DFT results

With SOGGA11, we obtain for Mo3GaC2 (P63/mmc) an atomic volume of 12.5 Å³/atom.
Calculations on LaSe2 (No. 71) with r2SCAN+SOC yield an atomic volume of 29.8 Å³/atom.
Calculations on ordered In0.25Ga0.25Al0.5N (No. 111) (at a pressure of 10 GPa) with PBEsol yield an atomic volume of 11.2 Å³/atom.
Calculations on SrNiSiGe2 (No. 42) with r2SCAN yield an atomic volume of 18.3 Å³/atom.
Calculations on Cu3SbS4 (No. 215) (uniaxial [111] strain of +2.4%) with PBEsol yield an atomic volume of 19.1 Å³/atom. Experiment gives unstrained Cu3SbS4 (I-42m) a volume of 19.55 Å³/atom (diffraction).
Calculations on Sc3In2AlN6 (No. 164) with PBEsol yield an atomic volume of 11.2 Å³/atom.
Calculations on trigonal BaSi2 (No. 164) (+0.75% equibiaxial strain in (0001)) with PBEsol yield an atomic volume of 24.6 Å³/atom. As measured, unstrained BaSi2 (P-3m1) has a volume of 25.20 Å³/atom (diffraction).
With r2SCAN, we obtain for CdSiO3 (R-3) an atomic volume of 10.3 Å³/atom. As measured, CdSiO3 (P21/c) has a volume of 12.62 Å³/atom (293 K, diffraction).
With SevenNet-0 (machine-learned potential), we obtain for K2PbTiTe4 (P2/m) an atomic volume of 35.1 Å³/atom.
With MACE-MPA-0 (machine-learned potential), we obtain for ZrCuGa2 (No. 129) an atomic volume of 16.8 Å³/atom.
Calculations on ordered Mg0.5Cd0.5Sc4Zr (No. 139) with HSE06 yield an atomic volume of 23.9 Å³/atom.
Calculations on TiPt6Pd (No. 123) (at a pressure of 10 GPa) with r2SCAN+SOC yield an atomic volume of 14.5 Å³/atom.
With r2SCAN+SOC, we obtain for Tl2SnZn2Te4 (No. 12) an atomic volume of 32.0 Å³/atom.
Calculations on Na4BrF3 (Pm-3m) with PET-MAD-S 1.6 (machine-learned potential) yield an atomic volume of 16.8 Å³/atom.
With rev-vdW-DF2, we obtain for In2Al2PAs3 (P-4m2) (+2% biaxial strain in the (110) plane) an atomic volume of 26.1 Å³/atom.
With r2SCAN, we obtain for Cd2Sn2As2BiSb (No. 5) (uniaxial [100] strain of +1.2%) an atomic volume of 32.3 Å³/atom.
With r2SCAN+D3(BJ), we obtain for Cs2K2BeBi2 (R-3m) an atomic volume of 46.9 Å³/atom.
Calculations on HfAu2Al (No. 194) with HSEsol yield an atomic volume of 17.8 Å³/atom.
With GAM, we obtain for δ-Al3Ni2 (No. 164) an atomic volume of 13.7 Å³/atom.
Calculations on HgBe3Se4 (No. 215) with r2SCAN-L yield an atomic volume of 20.2 Å³/atom.
With HSEsol, we obtain for Cu3Au-type Mn3Ge (+1% equibiaxial strain in (001)) (remark: doubtful) an atomic volume of 16.2 Å³/atom.
Calculations on IrCuAl4 (C2/m) with r2SCAN yield an atomic volume of 14.1 Å³/atom.
Calculations on FeCo3Pt2 (P2/m) with EAM (force field) yield an atomic volume of 12.1 Å³/atom.
Calculations on In3Al2GaP6 (No. 12) with PBEsol yield an atomic volume of 18.2 Å³/atom.